DFT results

Q: What does LDA give for CsRbTeI6 (space group F-43m) (+4.5% uniaxial strain along [001], other dimensions held)?
A: The calculated direct gap Eg,dir is 1.205 eV.

Q: What does PBEsol give for NbMnIrNi (space group Pmm2) (-0.5% uniaxial strain along [100])?
A: The average DOS within approximately ±0.4 eV of the Fermi level is 0.955 states/eV per atom, the largest single-site spin moment (m_max) is 2.620 μB, the strain energy Es is 0.358 meV atom⁻¹ and the tension-positive uniaxial stress is -1.359 GPa.

Q: What does PET-MAD-S 1.6+D3(BJ) (machine-learned potential) give for SnGeSi2O8 (space group Pmmm)?
A: The E − E(Immm ordering) is 17.89 meV atom⁻¹.

Q: What does LDA give for full-Heusler Li2NaSb (remark: without LO-TO splitting)?
A: The highest phonon wavenumber at q = 0 (without LO–TO splitting) is 309 cm^-1.

Task: estimate the PBE result for Ge2SiN4 (space group Imma).
Answer: calculated direct gap Eg,dir 2.321 eV

Q: What does SevenNet-0 (machine-learned potential) give for rock-salt indium(II) telluride (+0.5% biaxial strain in the (001) plane)?
A: The strain energy Es is 0.317 meV atom⁻¹ and the mean in-plane stress (negative in compression) is 0.320 GPa.

Q: What does PBEsol give for dicobalt germanide (Co2Ge) (space group Pnma) (-2% biaxial strain in the (010) plane)?
A: The magnetic moment is 0.3 μB/atom.

Task: estimate the PBE result for TiNiGeSi (space group Pm) (+3% uniaxial strain along [100], other dimensions held).
Answer: calculated band-gap energy 0.0 eV

Task: estimate the LAK result for Au2CuInSn4 (space group P2/m) (remark: doubtful: it includes the strain energy of another functional's geometry).
Answer: formation enthalpy 0.1 eV per atom

Q: What does PBEsol give for carborundum (SiC) (space group P3m1)?
A: The mean atomic volume is 10 Å^3/atom.
In the lab, SiC (R3m) shows a volume of 10.35 Å³/atom (diffraction).

Q: What does PBE give for Al2TaNbO8 (space group Cm)?
A: The minimum first-shell distance around O is 1.787 angstrom and the maximum first-shell O–neighbour separation r_max is 2.195 angstrom.

Task: estimate the GW (G0W0@PBE) result for zinc-blende SiGe (space group F-43m) (+1% uniaxial strain along [111]).
Answer: calculated direct gap Eg,dir 2.337 eV

Task: estimate the PBEsol result for ilmenite-type ZnGeO3 (space group R-3) (at 1.5 GPa).
Answer: volume change -0.791 %

Task: estimate the PBEsol result for polar orthorhombic zirconium(IV) oxide (+1% biaxial strain in the (001) plane).
Answer: hole effective mass mh* harmonically averaged over directions 1.892 m_e, strain energy Es 3.042 meV atom⁻¹ and mean in-plane stress (negative in compression) 4.301 GPa

Q: What does PBE give for Sn2CGe (space group P3m1)?
A: The average DOS within approximately ±0.2 eV of the Fermi level is 0.379 states/eV per atom.

Task: estimate the revPBE result for GeSiO4 (space group Cmmm).
Answer: formation enthalpy -1.8 eV per atom